First-principles data

| compound | symmetry | system | functional | average volume per atom [Å3/atom] | expt. |
|---|---|---|---|---|---|
| Na3LuI6 | R3 | - | r²SCAN+SOC | 38.4 | - |
| ordered BeSe0.5Te0.5 | I-42d | +0.75% biaxial strain in the (100) plane | DFT-PBEsol | 19.5 | - |
| Ga5InP5Sb | P3m1 | - | GFN1-xTB (tight binding) | 23.8 | - |
| theta-TaN | P-6m2 | - | MS-B86bl | 10.8 | volume 10.78 Å³/atom (diffraction) |
| Pt2SnSe6 | P-3m1 | +1.5% biaxial strain in the (0001) plane | HSE06+D3(BJ) | 21.1 | - |
| rutile-type ZrO2 | P42/mnm | - | PET-OMat-S (machine-learned potential) | 13.1 | ZrO2 (P21/c): volume 11.70 Å³/atom (diffraction) |
| HgBa2O3 | R-3m | - | DFT (r2SCAN) | 22.7 | - |
| TiCuAl2 | P4/mmm | - | PET-OMat-S (machine-learned potential) | 14.7 | - |